DFT results

Compound & Symmetry & Case & Method & Remark & Result & experiment \\
\hline
Li2FCl & P3m1 & (11-20) surface, 7.1 Å film & optB88-vdW & - & surface energy γ 0.2 J m-2 & - \\
(010)-oriented alpha-bismuth(III) oxide surface & P2$_1$/c, No. 14 & thickness t = 4.0 Å & HSE06@PBE & - & computed bandgap 4.3 eV & bulk Bi2O3 (α, monoclinic, P21/c): band gap 2.8 eV \\
AuBr & P42/ncm & sheet, 3 layers & PBE+D3 & - & electron affinity χ 3.3 eV & - \\
rhombohedral SSb$_2$Te$_2$ & R3m, No. 160 & bromine incorporated on the tellurium sublattice (6-fold site), site fraction 1/14 & PBE+D3(BJ) & doubtful & substitution energy -0.5 eV & - \\
(0001)-oriented alpha-quartz silica surface & P3$_2$21, No. 154 & thickness t = 9.1 Å & r2SCAN0+D4 & - & electron affinity χ 3.7 eV & SiO2 (amorphous): electron affinity 0.9 eV (300 K, approximate) \\
2H-molybdenum ditelluride & P6$_3$/mmc, No. 194 & iron incorporated on the molybdenum sublattice, site fraction 1/8 & rVV10 & - & a-axis length 3.608 Å; c-axis length 14.14 Å; ⟨d⟩ from the doped site to its 6 NNs 2.696 Å; relative change in mean atomic volume -0.102 % & - \\
(100)-oriented α-cristobalite-like carbon dioxide surface & - & thickness t = 4.0 Å & r²SCAN & - & computed minimum direct band gap 5.427 eV & - \\
Rb2HfI5Cl & I4mm & - & r2SCAN+D3(BJ)-ATM & doubtful: it includes the strain energy of another functional's geometry & formation energy per atom -1.7 eV per atom & - \\
(11$\bar{2}$0)-oriented trigonal ClMg$_2$P surface & P3m1, No. 156 & thickness t = 5.9 Å & TPSS & - & IP 4.9 eV & - \\
orthorhombic GeSn & Fmmm, No. 69 & - & MS2 & - & cell volume per atom 23 Å3/atom & - \\
(001)-oriented B1 silicon carbide surface & - & thickness t = 4.1 Å & r²SCAN & - & work function φ 4.7 eV & SiC (phase not stated): work function 3.5 eV (apparent (Richardson) work function, thermionic emission) \\
rhombohedral gallium(II) sulfide (GaS) & R$\bar{3}$m, No. 166 & - & PET-MAD-S 1.6+D3(BJ) (machine-learned potential) & - & cell volume per atom 21 Å3/atom & GaS (P63/mmc): volume 21.57 Å³/atom (diffraction) \\
rhombohedral AlAsBiIn & R3m, No. 160 & - & GGA-PBEsol & - & computed gap between the highest occupied and lowest unoccupied levels 0.000 eV & - \\
trigonal H$_2$O$_6$P$_2$Zr & P$\bar{3}$m1, No. 164 & two-dimensional (2D) nanosheet, 1L & LDA & - & cleavage energy 0.2 J m-2 & - \\
monoclinic cadmium metasilicate (CdSiO$_3$) & Cm, No. 8 & - & GGA-PBEsol & - & volumetric mass density 5.673 g/cc; mean NN distance 1.799 Å; a-axis length 15.07 Å; lattice constant b 2.870 Å; c-axis length 5.123 Å; angle between the a and c axes of the conventional cell 94.88 degrees & CdSiO3 (P21/c): density 5100 kg/m³ \\
CsCl-type potassium chloride & - & - & GGA-PBE & - & a-axis length 3.821 Å; volumetric mass density 2.219 g/cc; mean NN distance 3.309 Å; shortest nearest-neighbor distance 3.309 Å & KCl (sylvite, Fm-3m): density 1.988 g/cm³ (298 K) \\